DFT results

[r2SCAN+D4] TmOBr [R3̄m, #166] (remark: 4f levels left out): computed band gap = 4.17 eV
[r2SCAN] Na₂Zn₉Al₈ [R3̄m, #166]: density = 4.50 g/cm³, cohesive energy = 2.34 eV/atom, states at Fermi level = 0.283 per eV per atom
[isotropic Eliashberg theory in r2SCAN] Li₂BC [R3m, #160], spin-orbit: if heavy: superconducting temperature by isotropic Eliashberg theory = 0.0 K
[r2SCAN+rVV10] CaLa₂Te₄ [I4̄2d, #122]: net magnetic moment = 0.00 μB/atom
[r2SCAN with the gap of HSE06, with independent particles] ordered La₂Hf₀.₅Ti₀.₅NbO₃N₃ [P1, #1], gap: HSE06, wavelength: 633, height: 127: highest principal refractive index at 633 nm = 2.89
[AMSET (on r2SCAN's bands)] delafossite YCuO₂ [R3̄m, #166]: mobility of electrons in the photodiode = 38.4 cm²/(V s), mobility of holes in the photodiode = 3.7 cm²/(V s)
[r2SCAN] HgGaAlGeAs4 [Pc]: net magnetic moment = 0.00 μB/atom
[Boltzmann equation in the hybrid HSE06] Y2O2S [P63/mmc]: share of the lattice thermal conductivity that is tunnelling between modes at 300 K by the Boltzmann equation in HSE06 = 1.16 %, ratio of the best direction's lattice thermal conductivity to the worst's at 300 K by the Boltzmann equation in HSE06 = 1.50, lattice thermal conductivity in its worst direction at 300 K by the Boltzmann equation in HSE06 = 11.00 W/(m K), mean width of the phonons, as a share of their frequency, at 300 K by the Boltzmann equation in HSE06 = 1.08 %, mean lattice thermal conductivity in HSE06 at 300 K = 14.6 W/(m K)
[r2SCAN] ZnInGaGeN4 [I-4], (112) surface (remark: may be polar): surface energy = 2.02 J/m2
[r2SCAN] TlGaGeSiO₆ [I4₁/a, #88]: bulk modulus = 49 GPa
[G0W0 from r2SCAN (with r2SCAN's spin-orbit coupling added)] B₂SbP [I4̄2d, #122]: computed least direct gap by G0W0 with spin-orbit coupling = 1.65 eV, computed excess of the least direct gap over the band gap by G0W0 with spin-orbit coupling = 0.05 eV
[r2SCAN] Y2Mn3Fe [R-3m], (0001) surface: work function = 2.72 eV
[Boltzmann transport at a constant relaxation time (r2SCAN's bands fitted to HSE06's, with spin-orbit coupling)] Cu₂CdSiS₄ [Pmn2₁, #31], temperature: 600, bands: hse06, doping: 21: peak power factor with holes at 600 K for 10 fs = 32.6 μW/(cm K²), peak power factor with holes at 600 K for 10 fs along the best axis = 53.1 μW/(cm K²), ratio of the best axis's peak power factor with holes at 600 K to the worst axis's at that doping = 2.8
[r2SCAN] Ca₃YCu₄O₈ [I4/mmm, #139]: least plasma energy over polarisations = 0.46 eV, ratio of the second-greatest to the greatest of the three principal plasma energies = 1, share of sunlight that a flat surface absorbs = 60 %, transmittance of daylight through a film 10 nm thick = 89 %, plasmonic quality −ε1/ε2 at 633 nm = 0.00, reflectance at 633 nm = 43 %
[PBEsol, of the electrons alone, at long wavelengths] ordered ScTa₀.₂₅Nb₀.₇₅O₄ [Pmm2, #25]: refractive index = 2.375, birefringence = 0.079
[PBEsol, with HSE06's band energies] ordered In₀.₅Ga₀.₂₅Al₀.₂₅Se [P3m1, #156], carriers: electrons: electron mobility from full matrix elements, along the best axis = 580 cm²/(V s), electron mobility in the basal plane, where the crystal is tetragonal, trigonal or hexagonal = 580 cm²/(V s), electron mobility along c, where the crystal is tetragonal, trigonal or hexagonal = 420 cm²/(V s), weighted electron mobility, the mobility times the density-of-states mass to the power 3/2 = 38 cm²/(V s), momentum relaxation time of electrons = 54 fs, size of the Seebeck coefficient with 10¹⁸ electrons per cm³, by that model = 240 μV/K
[Boltzmann equation in the hybrid HSE06] Co₄Cr₂O₉ [P321, #150] (remark: without scattering by spins): ratio of the best direction's lattice thermal conductivity to the worst's at 300 K by the Boltzmann equation in HSE06 = 1.07, lattice thermal conductivity in HSE06 at 300 K in the worst direction = 59.0 W/(m K), mean lattice thermal conductivity at 300 K by the Boltzmann equation in HSE06 = 60.40 W/(m K)
[r2SCAN] NbMo₂Al [Fm3̄m, #225]: density = 8.14 g/cm³, energy above competing phases = 234 meV/atom, cohesive energy = 5.37 eV/atom, states at Fermi level = 0.84 per eV per atom
[HSE06] Sb3O3(BO3) [P63/m]: computed band gap = 4.72 eV
[PBEsol] Ni6Si2B [P-62m], (11-21) surface, no spin: surface energy = 2.22 J/m2
[r2SCAN] BaBi₈O [P3̄m1, #164]: bulk modulus = 26 GPa
[HSE06+D3] AgSi₂P₃ [Cmc2₁, #36]: computed least direct gap = 1.83 eV, density = 3.80 g/cm³, energy above competing phases = 50 meV/atom
[HSE06] Se₂S [P2/c, #13]: computed least direct gap = 2.00 eV
[r2SCAN+rVV10] Ga₂GeTe [Pmc2₁, #26]: electron mass in the lightest direction = 0.21 mₑ, electron mass in the heaviest direction = 0.37 mₑ, electrons' distance to the next band at their edge = 0.29 eV, electrons' least distance to the next band, among the states near their edge = 0.07 eV, distance from the electrons' edge to the other spin's = 0.00 eV, hole mass in the lightest direction = 0.59 mₑ
[r2SCAN's bands fitted to HSE06's (with spin-orbit coupling)] Ba₃MgTe₂S₃ [P6₃/m, #176], temperature: 600, bands: hse06, doping: 19: band gap of the bands used, in HSE06 with spin-orbit coupling, negative for an overlap = 0.70 eV
[r2SCANh] BaTiOF₄ [C2/c, #15]: volume = 14.6 Å³/atom; vs experiment: BaTiOF4 (Pbcm): volume = 14.02 Å³/atom (diffraction)
[r2SCAN] CoRhAl₆ [P31m, #157]: bulk modulus = 137 GPa
[r2SCAN] Be₃Sn₂P₄Se [P222, #16]: density = 3.99 g/cm³, energy above competing phases = 17 meV/atom, cohesive energy = 3.81 eV/atom
[HSE06+D3] AuAlTe₂ [I4̄2d, #122]: electronic permittivity = 9.22, lowest optical vibration at Γ = 21 cm⁻¹, highest vibration at Γ, with the longitudinal shift = 346 cm⁻¹
[rev-vdW-DF2] Os2NBr8 [C2/m]: density = 5.36 g/cm³, energy above competing phases = 14 meV/atom, states at Fermi level = 0.52 per eV per atom
[r2SCAN] KNaLiP₇ [Pbca, #61]: volume = 24.1 Å³/atom
[r2SCAN+U] Mn6Ti5Ge7O30 [P-1]: formation energy = -2.38 eV/atom